First-principles data

Formula, Symmetry, Case, experimental value, Functional, Remark, Result
Se, P3121, +4.5% biaxial strain in the (0001) plane, "unstrained Se (trigonal, P3121): electronic permittivity = 7.7 (in the basal plane)", PBE+D3(BJ), doubtful, "relative permittivity εr (electronic contribution, averaged over directions) 14.77"
rutile GeO2, -, -, "electronic permittivity = 4.1 (in the basal plane), refractive index = 2.05 (tetragonal, rutile)", DFT (LDA), -, "relative permittivity εr (electronic contribution, averaged over directions) 4.435; directionally averaged long-wavelength refractive index 2.106"
AlVO4, P-421m, -, -, DFT-PBEsol, doubtful, "relative permittivity εr (electronic contribution, averaged over directions) 10.06; directionally averaged long-wavelength refractive index 3.171"
SnSi4C5, I-4m2, ε_biax = -1.5% in the (001) plane, -, DFT-PBE, doubtful, "relative permittivity εr (electronic contribution, averaged over directions) 7.516; directionally averaged long-wavelength refractive index 2.741"
Al4Te2SeS, P3m1, ε_biax = +1.6% in the (0001) plane, -, PBE+D3(BJ), doubtful, "relative permittivity εr (electronic contribution, averaged over directions) 7.734"
InGa2P3, I-4m2, -, -, DFT-PBEsol, doubtful, "relative permittivity εr (electronic contribution, averaged over directions) 10.99; directionally averaged long-wavelength refractive index 3.316"
gamma-MgH2, Pbcn, started as Pca21, "MgH2 (alpha, rutile type, P42/mnm): refractive index = 1.96 (at 589.3 nm, along c, optical measurement)", DFT (LDA), -, "relative permittivity εr (electronic contribution, averaged over directions) 4.314; directionally averaged long-wavelength refractive index 2.077"
beta-CsCl, -, -, "refractive index = 1.534 (B1, at 589 nm, high-temperature form); CsCl (phase not stated): electronic permittivity = 2.6 (square of refractive index, labelled sodium D line)", DFT-PBE, -, "relative permittivity εr (electronic contribution, averaged over directions) 2.367; directionally averaged long-wavelength refractive index 1.539; ne − no 0.000"
hawleyite (CdS), -, ε_biax = +1.5% in the (111) plane, "unstrained CdS (hawleyite, F-43m): refractive index = 2.5 (at 589 nm); unstrained CdS (zincblende, F-43m): electronic permittivity = 5.27", RPBE+D3, doubtful, "relative permittivity εr (electronic contribution, averaged over directions) 6.000; directionally averaged long-wavelength refractive index 2.449"
K2PdC2, P-3m1, ε_biax = -2.25% in the (10-10) plane, -, DFT-PBEsol, doubtful, "relative permittivity εr (electronic contribution, averaged over directions) 6.307; directionally averaged long-wavelength refractive index 2.511"
dolomite-type BaB2TiO6, R-3, +3% uniaxial strain along [0001], -, DFT (LDA), -, "relative permittivity εr (electronic contribution, averaged over directions) 4.128; directionally averaged long-wavelength refractive index 2.032; ne − no -0.241"
Ge3N4, I-43d, -, -, DFT-r2SCAN, -, "relative permittivity εr (electronic contribution, averaged over directions) 5.346"
In4SeS3, P3m1, -, -, PBE+D3(BJ), doubtful, "relative permittivity εr (electronic contribution, averaged over directions) 7.421; directionally averaged long-wavelength refractive index 2.724"
Li3SbO4, I4/mmm, +2.4% biaxial strain in the (001) plane, -, DFT-PBEsol, -, "relative permittivity εr (electronic contribution, averaged over directions) 4.290; directionally averaged long-wavelength refractive index 2.071; ne − no -0.080; frequency of the lowest Γ-point optical mode (negative values denote imaginary frequencies) -39.37 cm⁻¹"
TlCl, Fm-3m, +0.75% strain applied along the [001] axis, unstrained TlCl (Pm-3m): electronic permittivity = 4.76 (293 K), DFT-PBEsol, -, "relative permittivity εr (electronic contribution, averaged over directions) 4.190"
K2PtF6, P-3m1, -, "refractive index = 1.532 (single crystal, middle principal value)", DFT-PBE, -, "relative permittivity εr (electronic contribution, averaged over directions) 2.324; directionally averaged long-wavelength refractive index 1.524; ne − no -0.042"